r2SCANh run on Al5As2Sb3 in I-4m2, +2% biaxial strain in the (001) plane, other dimensions held finished: calculated E_gap = 1.52 eV
CAM-B3LYP+SOC run on rhombohedral Na2SnTeO6 in R-3 (remark: without LO-TO splitting) finished: highest-frequency Γ mode without LO–TO splitting = 865 cm-1
LAK run on tetragonal KHF2 (remark: doubtful) finished: hole conductivity effective mass (directional harmonic mean) = 4.871 m_e
PBEsol run on cubic Mg2ScAu in F-43m finished: lowest zone-centre optic mode frequency (negative when imaginary) = 112.2 cm-1, EPC constant λ = 0.218, electron MFP at room temperature = 9.024 nm
PBEsol run on triclinic Ge2AlGa3O8 in P1 finished: static k value = 10.1
rev-vdW-DF2 run on hexagonal WNbCSn in P-6m2 finished: average DOS within approximately ±0.2 eV of the Fermi level = 0.670 states/eV per atom
PBEsol run on Cr2O in P-3m1 (remark: not the ground state; doubtful) finished: average DOS within approximately ±0.2 eV of the Fermi level = 1.290 states/eV per atom, Fermi-surface average of v_F = 2.681 10⁵ m/s
HSE06 run on monoclinic Ga4B2N4AsP in Cm finished: density ρ = 5.408 g cm⁻³, average distance from each atom to its closest neighbor = 1.793 angstrom, unit-cell parameter a = 5.716 angstrom, unit cell dimension b = 9.321 angstrom, unit cell dimension c = 5.716 angstrom, conventional unit cell angle β = 111.2 degrees
MACE-MPA-0 (machine-learned potential) run on Ti2PtAuIn2 in P-6m2 finished: Hill shear modulus = 26.81 GPa, Young's modulus (Voigt–Reuss–Hill average) = 74.41 GPa, C11 = 190.3 GPa, C12 = 147.7 GPa, C13 = 58.56 GPa, C33 = 137.6 GPa
HISS run on rhombohedral GdScO2 in R-3m, pressure: 12 GPa finished: average volume per atom = 16.0 Å³ per atom
BEEF-vdW run on CsRb3Co2O4 in Amm2 finished: largest local magnetic moment (spin contribution) = 2.290 Bohr magnetons
r2SCAN run on tetragonal CoNi3Ga4Ge4 in I-42m, -1.2% axial strain in the [110] direction finished: average DOS within approximately ±0.4 eV of the Fermi level = 0.455 states/eV per atom, energy relative to the unstrained structure = 1.173 meV/atom, longitudinal stress in uniaxial tension (+) or compression (−) = -2.071 GPa
QSGW run on rhombohedral BaSnO3 in R-3c finished: calculated direct band gap = 3.752 eV [experiment: BaSnO3 (cubic perovskite, Pm-3m): smallest direct gap = 3.1 eV (single crystal, optical transmission)]
GAM run on In3Al2PSb4 in R3m, +3% biaxial strain in the (0001) plane finished: energy relative to the unstrained structure = 14.72 meV/atom, mean biaxial stress (tension positive) = 2.317 GPa
MACE-MPA-0 (machine-learned potential) run on cubic MgScNi4 in F-43m finished: longitudinal sound velocity v_l (polycrystalline) = 5.828 km s⁻¹, v_t (polycrystal) = 3.150 km s⁻¹, Debye temperature from elastic constants = 440.9 K
SOGGA run on monoclinic Cu2HgSiSTe2Se in Cm, under +2.4% shear between [001] and [010] (remark: without LO-TO splitting) finished: highest-frequency Γ mode without LO–TO splitting = 453 cm-1
PBEsol run on Sn2PbC in I-42d finished: Debye temperature from elastic constants = 217.5 K
PBEsol run on orthorhombic Pb4Se2STe in Cmmm finished: average volume per atom = 28.9 Å³ per atom
r2SCAN run on rhombohedral Sb2ScAlO6 in R3m finished: average volume per atom = 13.0 Å³ per atom
PET-OMat-S (machine-learned potential) run on tetragonal ZrHf2W in P4/mmm finished: bulk modulus B = 101 GPa
r2SCAN+rVV10 run on rhombohedral ScSnSbTe4 in R3m, -2% axial strain in the [0001] direction finished: energy relative to the unstrained structure = 1.764 meV/atom, longitudinal stress in uniaxial tension (+) or compression (−) = -0.921 GPa
BLYP run on tetragonal CaCrMnP2 in I-4m2, (100)-plane biaxial strain: +3% finished: calculated E_gap = 0.00 eV
HSE06 run on cubic TaFeIrAl in F-43m finished: average volume per atom = 14.2 Å³ per atom
PBEsol run on tetragonal TiNi3Cu2 in P4/mmm finished: bulk modulus B = 191 GPa